{"compound": "Ir₂Mo₃N₃Ta", "space_group": "P6₃mc, No. 186", "method": "DFT (r2SCAN)", "net moment [μB/atom]": 0.0}
{"compound": "VW", "space_group": "Fd-3m", "system": "(111) surface", "method": "DFT-PBEsol", "surface energy [J/m2]": 3.4}
{"compound": "Ga₂LaNiY", "space_group": "Cmcm, No. 63", "method": "DFT (r2SCAN)", "energy of formation [eV/atom]": -0.5}
{"compound": "actinium oxide", "space_group": "P3̄m1, No. 164", "method": "DFT (r2SCAN)", "volume [Å³/atom]": 18, "observed": "volume 18.16 Å³/atom (diffraction)"}
{"compound": "Lu2V2Si3O12", "space_group": "I41/acd", "method": "r2SCAN+U+rVV10", "remark": "the magnetic order is undecided", "net moment [μB/atom]": 0.0}
{"compound": "AsNiSc", "space_group": "P6₃/mmc, No. 194", "method": "DFT (r2SCAN)", "energy of the cheapest swap of two unlike atoms [eV]": 3.10}
{"compound": "BaCd4Al12Se9S12", "space_group": "Fmm2", "method": "r2SCAN+rVV10", "net moment [μB/atom]": 0.0}
{"compound": "GaO₆Sc₃", "space_group": "R3̄, No. 148", "method": "TASK", "calculated excess of the least direct gap over the band gap in TASK [eV]": 0.08}
{"compound": "molybdenum mononitride", "space_group": "Cmce, No. 64", "method": "DFT (r2SCAN)", "density [g/cm³]": 9.06, "cohesive energy [eV/atom]": 5.73, "states at Fermi level [per eV per atom]": 0.32, "observed": "MoN (hexagonal): density 9.18 g/cm³ (theoretical (full) density)"}
{"compound": "CaS₁₀Sc₁₁Zn₂", "space_group": "P4/nmm, No. 129", "method": "DFT (r2SCAN)", "energy of formation [eV/atom]": -1.8}
{"compound": "(100)-oriented GaIn₅Rh₃Te surface", "space_group": "Fmm2, No. 42", "method": "RPBE", "remark": "on (100), C next to Rh, O to Ga and In", "barrier to splitting gaseous CO2 in RPBE [eV]": 0.98, "transition-state energy for splitting CO2 in RPBE [eV]": 0.98, "energy of CO2's fragments side by side in RPBE [eV]": 0.03}
{"compound": "HgLi₂O₄Si", "space_group": "Pmn2₁, No. 31", "system": "Hᵢ", "method": "a hydrogen-like model (on r2SCAN's band mass)", "remark": "a hydrogen-like estimate", "interstitial hydrogen's donor level below the conduction-band bottom, by HSE06 [eV]": 0.06, "defect's deepest level by HSE06, from the nearer band edge [eV]": 0.06}
{"compound": "GeMn₄Sb", "space_group": "P4mm, No. 99", "method": "DFT (r2SCAN)", "volume [Å³/atom]": 17}
{"compound": "NaSnN", "space_group": "R3m", "method": "r2SCAN+rVV10", "volume [Å³/atom]": 17, "observed": "NaSnN (P63mc): volume 17.44 Å³/atom (220 K, diffraction)"}
{"compound": "cobalt(III) oxide", "space_group": "C2/m, No. 12", "method": "the RPA on two polymorphs (on r2SCAN's orbitals)", "energy above the other structure by the RPA [meV per atom]": 231}
{"compound": "(110)-oriented Au₂CuZn surface", "space_group": "Fm3̄m, No. 225", "method": "RPBE", "adsorption energy of COOH by RPBE [eV]": 0.13, "adsorption energy of HCOO by RPBE [eV]": -0.62, "adsorption energy of COOH less that of HCOO by RPBE [eV]": 0.75}